Task: estimate the DFT-r2SCAN result for orthorhombic VWMoSi₆ (No. 42) (remark: doubtful: it includes the strain energy of another functional's geometry).
Answer: E_f -0.38 eV/atom

Task: estimate the SCAN result for PdNiAuZn (P4222).
Answer: average DOS within approximately ±0.4 eV of the Fermi level 0.626 states/eV per atom

Task: estimate the DFT-PBE result for InGaTe2 (I4/mcm) (+1.2% biaxial strain in the (001) plane).
Answer: energy relative to the unstrained structure 1.053 meV/atom and average in-plane normal stress (+ tensile, − compressive) 0.410 GPa

Q: What does PBE0 give for rhombohedral TiSiC₂ (No. 160) (with the lattice vectors of HfSiC₂)?
A: The theoretical Eg is 2.65 eV.

Q: What does DFT-PBE give for monoclinic NbP₂ (niobium diphosphide) (No. 12)?
A: The volume is 16.2 Å^3/atom.

When unstrained GaN (P63mc) is measured, the volume is 11.52 Å³/atom (diffraction).
Task: estimate the PET-MAD-S 1.6 (machine-learned potential) result for wurtzite GaN (P63mc) (-1% biaxial strain in the (0001) plane).
Answer: volume 11.2 Å^3/atom

Task: estimate the PET-OMAD-S (machine-learned potential) result for tetragonal Mg₃Ag₁₃ (No. 99).
Answer: bulk modulus K 95 GPa

Task: estimate the rSCAN result for tetragonal FeSn₂ (iron distannide) (No. 140) (spin-unpolarized).
Answer: average DOS within approximately ±0.4 eV of the Fermi level 1.094 states/eV per atom